ScTa3Nb4 [P4/mmm] was studied in DFT-PBEsol (remark: without LO-TO splitting), where its highest zone-center phonon frequency equals 222 cm⁻¹.
Within PET-MAD-S 1.6 (machine-learned potential), θ-TaN [P-6m2] (+1.5% biaxial strain in the (10-10) plane) (remark: without LO-TO splitting) is found to have a highest zone-center phonon frequency of 485 cm⁻¹.
Within hybrid DFT (HSE06), tetragonal CrPd4 [#87] (remark: not the ground state; without LO-TO splitting) is found to have a highest zone-center phonon frequency of 196 cm⁻¹.
tetragonal NbNi2Si2 [#139] was studied in vdW-DF2 (remark: without LO-TO splitting), where its highest zone-center phonon frequency equals 490 cm⁻¹.
Within hybrid DFT (HSE06), orthorhombic TaRuPtPd [#47] (remark: doubtful: differences from other cells or methods may come from unequal k-meshes, smearings or other settings; without LO-TO splitting) is found to have a highest zone-center phonon frequency of 230 cm⁻¹.
Within DFT-PBEsol, cubic SnCuGe [#216] (remark: without LO-TO splitting) is found to have a highest zone-center phonon frequency of 152 cm⁻¹.
trigonal LaSc2NC2 [#164] was studied in DFT (r2SCAN) (remark: without LO-TO splitting), where its highest zone-center phonon frequency equals 505 cm⁻¹.
Within Stillinger-Weber (force field), tetragonal Cd4HgSe5 [#119] (remark: without LO-TO splitting) is found to have a highest zone-center phonon frequency of 257 cm⁻¹.
Within DFT (LDA), rhombohedral Bi2Te3 [R-3m] (-3.6% uniaxial strain along [1-100]) (remark: without LO-TO splitting) is found to have a highest zone-center phonon frequency of 144 cm⁻¹. Measurements on unstrained Bi2Te3 (rhombohedral, R-3m) find a highest zone-centre phonon of 133 cm⁻¹ (300 K, Raman).
Within r²SCAN+D3(BJ), trigonal HfPt2Se5Te [#156] ((0001)-plane biaxial strain: -2.4%, cell clamped out of plane) (remark: without LO-TO splitting) is found to have a highest zone-center phonon frequency of 237 cm⁻¹.
Within r²SCAN+D3(BJ), ZnTlF6 [P-1] (on the lattice of HgTlF6) (remark: without LO-TO splitting) is found to have a highest zone-center phonon frequency of 494 cm⁻¹.
rhombohedral CsScSe2 [#166] was studied in SevenNet-l3i5 (machine-learned potential) (remark: without LO-TO splitting), where its highest zone-center phonon frequency equals 240 cm⁻¹.
Within Stillinger-Weber (force field), trigonal Hg3SSe2 [#156] (under 4 GPa) (remark: without LO-TO splitting) is found to have a highest zone-center phonon frequency of 359 cm⁻¹.
Within DFT-PBEsol, tetragonal Ac3O4Br [#123] (remark: without LO-TO splitting) is found to have a highest zone-center phonon frequency of 494 cm⁻¹.
tetragonal TaMo8 [#139] (strained +0.75% in shear between [001] and [100]) was studied in EAM (force field) (remark: without LO-TO splitting), where its highest zone-center phonon frequency equals 252 cm⁻¹.
Within DFT (r2SCAN), trigonal Ga5AlAs4Bi2 [#156] (remark: without LO-TO splitting) is found to have a highest zone-center phonon frequency of 325 cm⁻¹.
trigonal CsScGeBr6 [#149] (under 1 GPa) was studied in DFT (r2SCAN) (remark: without LO-TO splitting), where its highest zone-center phonon frequency equals 261 cm⁻¹.
Within MACE-MPA-0 (machine-learned potential), rhombohedral SrNiLiGa [#160] (remark: without LO-TO splitting) is found to have a highest zone-center phonon frequency of 388 cm⁻¹.
Within DFT (LDA), NaCl-type HgS (remark: without LO-TO splitting) is found to have a highest zone-center phonon frequency of 156 cm⁻¹. In the lab, HgS (P3121) shows a highest zone-centre phonon of 342 cm⁻¹ (Raman and infrared spectroscopy).
trigonal SrLaAg2Pb2 [#164] was studied in PET-MAD-S 1.6 (machine-learned potential) (remark: without LO-TO splitting), where its highest zone-center phonon frequency equals 133 cm⁻¹.
Within PET-OMat-S (machine-learned potential), trigonal RbIrSe2 [#164] (remark: without LO-TO splitting) is found to have a highest zone-center phonon frequency of 205 cm⁻¹.
monoclinic Sb2O3 [#14] ((010)-plane biaxial strain: -3.6%, cell clamped out of plane) was studied in HSE06+D3(BJ) (remark: without LO-TO splitting), where its highest zone-center phonon frequency equals 694 cm⁻¹. Measurements on unstrained Sb2O3 (Pccn) find a highest zone-centre phonon of 683 cm⁻¹ (by Raman scattering).
Within DFT (r2SCAN), trigonal Li3YSc2S3Te3 [#157] ((10-10)-plane biaxial strain: +1.6%, cell clamped out of plane) (remark: without LO-TO splitting) is found to have a highest zone-center phonon frequency of 355 cm⁻¹.
Within SevenNet-l3i5 (machine-learned potential), orthorhombic TiCu5 [#65] (at the lattice parameters of TiPt5) (remark: without LO-TO splitting) is found to have a highest zone-center phonon frequency of 142 cm⁻¹.